{"formula": "MnPdPtNi", "sg": "Pmmm", "xc": "PBE", "largest on-site spin moment [μB]": 3.642, "isotropically averaged Drude plasma energy [eV]": 5.511, "direction-averaged ρλ [10⁻¹⁶ Ω m²]": 8.676}
{"formula": "LiFeHfO4", "sg": "I-4m2", "xc": "PBE", "largest on-site spin moment [μB]": 3.763}
{"formula": "TlNiPO4", "sg": "C2/c", "xc": "PBE+U", "largest on-site spin moment [μB]": 1.790}
{"formula": "Mg3CoF8", "sg": "Cmmm", "case": "+2% (100) biaxial strain", "xc": "PBE+U", "largest on-site spin moment [μB]": 2.756}
{"formula": "RbCoPBr", "sg": "Cc", "xc": "r²SCAN", "largest on-site spin moment [μB]": 1.753}
{"formula": "CaCoCl5", "sg": "C2/c", "xc": "PBE", "largest on-site spin moment [μB]": 0.649}
{"formula": "Fe5Co4Pd", "sg": "P4/mmm", "case": "-2% (001) biaxial strain", "xc": "vdW-DF-C09", "largest on-site spin moment [μB]": 2.892}
{"formula": "MnTe", "sg": "P6_3/mmc", "case": "+3% (11-20) biaxial strain", "xc": "r²SCAN", "largest on-site spin moment [μB]": 4.065, "lab value": "MnTe (P63/mmc): ordered moment 4.62 μB (for Mn, at 2 K, by neutron diffraction, on a single crystal)"}
{"formula": "FeF2", "sg": "P4_2/mnm", "xc": "PBE", "largest on-site spin moment [μB]": 3.504, "lab value": "ordered moment 4 μB (for Fe, 23 K)"}
{"formula": "ilmenite-type MnTiO3", "case": "uniaxial strain ε = +1% along [0001]", "xc": "PW91", "largest on-site spin moment [μB]": 4.218, "lab value": "unstrained MnTiO3 (trigonal, R-3): ordered moment 4.55 μB (for Mn, 4.2 K)"}
{"formula": "Bi2FeAlO6", "sg": "Pmm2", "case": "-1% biaxial strain in the (001) plane", "xc": "LDA", "remark": "not the ground state", "largest on-site spin moment [μB]": 4.053}
{"formula": "KTiOSe", "sg": "Pmm2", "case": "(100) biaxial strain, ε∥ = +1.5%, ε⊥ = 0", "xc": "SCAN", "largest on-site spin moment [μB]": 0.888}
{"formula": "ZrMn9O15", "sg": "Cm", "xc": "PBE+U", "largest on-site spin moment [μB]": 4.640}
{"formula": "TiCrO3", "sg": "R32", "xc": "PBE", "largest on-site spin moment [μB]": 2.096}
{"formula": "MnIn2O4", "sg": "Fd-3m", "xc": "PBE+U", "largest on-site spin moment [μB]": 4.700}
{"formula": "Ta5V2Fe6", "sg": "R-3m", "xc": "PBE", "largest on-site spin moment [μB]": 1.360}
{"formula": "LaCeCu2Sn2", "sg": "P-3m1", "xc": "PBE", "largest on-site spin moment [μB]": 0.651}
{"formula": "LaCrO3", "sg": "R-3c", "case": "+1.5% uniaxial strain along [0001]", "xc": "PBEsol", "largest on-site spin moment [μB]": 2.534, "E(ε) − E(0) [meV atom⁻¹]": 1.686, "uniaxial stress (tension positive) [GPa]": 3.326, "lab value": "unstrained LaCrO3 (Pnma): ordered moment 2.8 μB (powder, for Cr, neutron diffraction)"}
{"formula": "Co3VAsO8", "sg": "C2/m", "xc": "r²SCAN", "largest on-site spin moment [μB]": 2.690}
{"formula": "NiClI", "case": "sheet", "xc": "LDA+U", "largest on-site spin moment [μB]": 1.483}
{"formula": "La2MnNiO6", "sg": "Fm-3m", "xc": "r²SCAN", "largest on-site spin moment [μB]": 2.996, "lab value": "La2MnNiO6 (double perovskite): ordered moment 3 μB (ceramic, for Mn, neutron diffraction)"}
{"formula": "Cr2PCl", "sg": "P-4m2", "xc": "PBE", "largest on-site spin moment [μB]": 3.652}
{"formula": "alpha-NaMnO2", "sg": "C2/m", "xc": "rSCAN", "largest on-site spin moment [μB]": 3.660, "lab value": "ordered moment 2.92 μB (for Mn)"}
{"formula": "MgNiClBr3", "case": "atomically thin sheet", "xc": "HSE03", "largest on-site spin moment [μB]": 1.587}